r2SCAN+rVV10 run on orthorhombic Ca2CdSb2 (Pnma) finished: computed smallest valence-to-conduction band separation at the same k-point = 0.59 eV, computed SOC-corrected band gap = 0.45 eV
HSE06 run on rhombohedral CsCuCl2 (R-3m) finished: computed smallest valence-to-conduction band separation at the same k-point = 5.07 eV, computed SOC-corrected band gap = 4.80 eV
HSE06 run on monoclinic NiSnF4 (C2) finished: computed smallest valence-to-conduction band separation at the same k-point = 4.08 eV, computed SOC-corrected band gap = 4.04 eV
HSE06 run on tetragonal CsRb2Ca2Br7 (I4/mmm) finished: computed smallest valence-to-conduction band separation at the same k-point = 5.66 eV, computed SOC-corrected band gap = 5.40 eV
HSE06 run on monoclinic Na3Pd3RhO8 (C2/m) finished: computed smallest valence-to-conduction band separation at the same k-point = 1.45 eV, computed SOC-corrected band gap = 0.92 eV, computed smallest same-k valence-to-conduction gap with SOC = 1.41 eV
HSE06 run on C10H17N3PbS2 (P-1) finished: computed smallest valence-to-conduction band separation at the same k-point = 2.89 eV, computed SOC-corrected band gap = 2.69 eV, computed smallest same-k valence-to-conduction gap with SOC = 2.69 eV
r2SCAN run on monoclinic In2Nb3Cl9 (C2/m) finished: computed smallest valence-to-conduction band separation at the same k-point = 1.08 eV
HSE06 run on monoclinic K2TmYO4 (P2/m) (remark: 4f levels left out) finished: computed smallest valence-to-conduction band separation at the same k-point = 5.65 eV
HSE06 run on trigonal (NH4)2TiF6 (P-3m1) finished: computed smallest valence-to-conduction band separation at the same k-point = 7.18 eV, computed SOC-corrected band gap = 7.13 eV
HSE06 run on monoclinic P4O8 (C2/c) finished: computed smallest valence-to-conduction band separation at the same k-point = 5.65 eV, computed SOC-corrected band gap = 5.63 eV
r2SCAN+rVV10 run on triclinic C28H24N2O4S2 (P-1) finished: computed smallest valence-to-conduction band separation at the same k-point = 2.82 eV
HSE06 run on rhombohedral NaGe3SbTe5 (R3m) finished: computed smallest valence-to-conduction band separation at the same k-point = 1.22 eV, computed SOC-corrected band gap = 0.78 eV, computed smallest same-k valence-to-conduction gap with SOC = 0.92 eV
r2SCAN+rVV10 run on orthorhombic Na2CaHgSb2 (Pmc2_1) finished: computed smallest valence-to-conduction band separation at the same k-point = 0.29 eV, computed SOC-corrected band gap = 0.16 eV
HSE06 run on rhombohedral LuUO4 (R-3m) finished: computed smallest valence-to-conduction band separation at the same k-point = 2.84 eV
r2SCAN+rVV10 run on monoclinic C2H5O6P (P2_1/c) finished: computed smallest valence-to-conduction band separation at the same k-point = 5.73 eV
HSE06 run on VSe3 (P21/m) finished: computed smallest valence-to-conduction band separation at the same k-point = 0.11 eV
HSE06 run on tetragonal Sr2ScO3F (P4/nmm) finished: computed smallest valence-to-conduction band separation at the same k-point = 5.50 eV, computed SOC-corrected band gap = 5.22 eV [experiment: Sr2ScO3F (K2MgF4-type layered perovskite, I4/mmm): band gap = 5.38 eV (powder, diffuse reflectance spectroscopy)]
HSE06 run on tetragonal Na2CaPaF8 (I-4m2) finished: computed smallest valence-to-conduction band separation at the same k-point = 3.25 eV
HSE06 run on monoclinic Cu2GeF8 (C2/m) finished: computed smallest valence-to-conduction band separation at the same k-point = 5.10 eV
HSE06 run on tetragonal Ba4Zr3O10 (I4/mmm) finished: computed smallest valence-to-conduction band separation at the same k-point = 4.89 eV, computed SOC-corrected band gap = 4.68 eV
r2SCAN+rVV10 run on triclinic C14H26CuO20S2 (P-1) finished: computed smallest valence-to-conduction band separation at the same k-point = 1.74 eV
HSE06 run on monoclinic Rb3NpPu2Te6 (C2/m) finished: computed smallest valence-to-conduction band separation at the same k-point = 2.02 eV
HSE06 run on monoclinic NpO(AsO4) (C2/c) finished: computed smallest valence-to-conduction band separation at the same k-point = 3.30 eV
GW (G₀W₀@r2SCAN) run on CdSnP2 chalcopyrite finished: computed smallest valence-to-conduction band separation at the same k-point = 1.17 eV, quasiparticle residue at the top of the valence band = 0.75, quasi-particle pole strength at the conduction band bottom = 0.77, computed SOC-corrected band gap = 1.16 eV, computed smallest same-k valence-to-conduction gap with SOC = 1.16 eV [experiment: band gap = 1.17 eV (chalcopyrite), band gap = 1.17 eV (chalcopyrite, direct, lowest interband transition A)]